At the r2SCAN+rVV10 level, orthorhombic Nb₃B₄ in Immm, No. 71 shows a formation energy from the elements of -0.85 eV/atom.
According to r2SCAN, the (001) surface plane of orthorhombic Au₂PdHf in Pmmn, No. 59 has a hydrogen adsorption energy calculated with the r²SCAN functional of -0.18 eV, a nitrogen adsorption energy calculated with the r²SCAN functional of 0.19 eV and a hydrogen adsorption energy minus nitrogen adsorption energy with the r2SCAN meta-GGA functional of -0.375 eV.
According to r2SCAN, tetragonal ordered AlSb₀.₅P₀.₅ in P-4m2, No. 115 has a formation energy from the elements of -0.43 eV/atom.
According to r2SCAN+rVV10, Ga(NO2)(NO3)4 in C2 has a shear modulus of elasticity of 9 GPa and an E of 23 GPa.
According to r2SCAN, orthorhombic SnMgPbO₃ in Pnma, No. 62 (NM calculation) has a calculated minimum direct band gap of 2.57 eV.
At the r2SCAN level, BaBi2O4 in C2/c shows a magnetic moment per atom of 0.00 μB per atom.
According to r2SCAN, the (11-20) surface plane of hexagonal Al₃Ag₂Ba in P6/mmm, No. 191 has a surface energy γ of 0.80 J m⁻².
According to r2SCAN+rVV10, tetragonal HoClF₂ in P4₂/mnm, No. 136 (remark: 4f moments left out) has a magnetic moment per atom of 0.00 μB per atom.
According to PBE0, Pb8Ge7MoF48 in P-1 has a calculated energy band gap of 3.26 eV.
At the r2SCAN level, Y5Ge2Sb2 in Cmce (no spin) shows a formation energy from the elements of -1.15 eV/atom.
According to RPBE, the (311) surface plane of cubic Pd₃Se₄ in Fd-3m, No. 227 has a surface energy γ of 0.38 J m⁻².
At the vdW-DF3-opt2 level, tetragonal Ta₂Te in P4/nmm, No. 129 shows an average volume per atom of 21.5 Å³/atom.
In the lab, Ba2MnWO6 (Fm-3m) shows an ordered moment of 4.5 μB (cubic double perovskite, for Mn, 2 K, neutron powder diffraction). According to HSE06, double perovskite Ba2MnWO6 in Fm-3m has a largest atomic magnetic moment of 4.25 Bohr magnetons, a saturation magnetization of 0.00 T and a lowest energy among non-FM spin configurations, referenced to FM of -8 meV per magnetic atom.
According to r2SCAN, the (011) surface of CuAsSe in Pnma has a work function Φ of 5.11 eV.
At the r2SCAN level, the (101) surface plane of tetragonal AlIr₅Sc₂B₂ in P4/mbm, No. 127 shows a work function Φ of 3.91 eV.
At the r2SCAN level, the (20-1) surface plane of monoclinic Fe₁₃Ge₂ in C2/m, No. 12 shows a work function Φ of 3.74 eV.
At the r2SCAN level, Bi5Fe2O12 in C2/m shows a ρ of 8.61 g/cm^3, a decomposition energy ΔEd (compound minus competing phases) of 41 meV per atom and an E_coh per atom of 4.13 eV/atom.
According to HSE06, double perovskite UZnSr₂O₆ has a calculated energy band gap of 3.66 eV.
At the r2SCAN level, tetragonal Cr₂HoGe₂C in P4/mmm, No. 123 shows a ρ of 8.08 g/cm^3, a decomposition energy ΔEd (compound minus competing phases) of 52 meV per atom and a Fermi-level density of states of 0.42 per eV per atom.
At the r2SCAN level, Ho2Ni2In in P4/mbm shows a ρ of 9.68 g/cm^3, a decomposition energy ΔEd (compound minus competing phases) of 29 meV per atom and a Fermi-level density of states of 0.57 per eV per atom.
At the r2SCAN+U level, tetragonal Cd₇MgCu₁₆O₃₂ in I-4, No. 82 shows a formation energy from the elements of -0.90 eV/atom.
According to r2SCAN, tetragonal MgCu₂PbSe₄ in I-4, No. 82 has an average volume per atom of 24.8 Å³/atom.
At the r2SCAN level, the (10-11) surface plane of rhombohedral Co₃Mg₂Si in R-3m, No. 166 shows a work function Φ of 3.37 eV.
At the r2SCAN level, Zr3Fe2Si3 in Cmcm shows a ρ of 6.10 g/cm^3, a decomposition energy ΔEd (compound minus competing phases) of 27 meV per atom, an E_coh per atom of 5.80 eV/atom and a Fermi-level density of states of 0.41 per eV per atom.
According to the study of a defect in HSE06 (with r2SCAN's lattice and size correction), an O vacancy defect in monoclinic tungstic oxide (WO₃) in P2₁/c, No. 14 has a HSE06-calculated depth ΔE of the deepest defect level from the closer of Ec and Ev of 0.41 eV.
At the r2SCAN with the RPA's correction level, a neutral N vacancy defect in rhombohedral Mo₃N₂ in R-3m, No. 166 shows a vacancy formation energy for the most electronegative species with RPA correction of 2.26 eV.
According to RPBE, the (010) surface plane of orthorhombic AlNb in Cmmm, No. 65 has an adsorption energy of OH calculated with the RPBE functional of -0.73 eV, a RPBE ΔE_ads(*Cl) of -1.35 eV and a RPBE-calculated ΔE_ads(Cl) − ΔE_ads(OH) of -0.622 eV.
At the the study of a defect (r2SCAN, against HSE06's band edges) level, an O vacancy defect in monoclinic BiLaSr₂O₆ in P2₁/c, No. 14 shows a defect formation energy at mid-gap under the most favorable growth conditions of 1.21 eV.
According to r2SCAN, a neutral Cd vacancy defect in tetragonal Cd₄CsAs₃ in P4/mmm, No. 123 (Cd-rich conditions) has a ΔEf of 1.29 eV.
At the r2SCAN level, monoclinic Pd₁₆MgSi₁₅ in Cm, No. 8 shows a formation energy from the elements of -0.53 eV/atom.
According to G₀W₀@r2SCAN (with r2SCAN's spin-orbit coupling added), orthorhombic MoZn₃N₄ in Pmn2₁, No. 31 has a calculated Eg^dir (G0W0+SOC) of 3.57 eV and a calculated offset of the smallest direct gap above the band gap in G0W0 with SOC of 0.24 eV.
According to PBE0, rhombohedral MgCa₇Sr₂₄O₃₂ in R3m, No. 160 has a magnetic moment per atom of 0.00 μB per atom.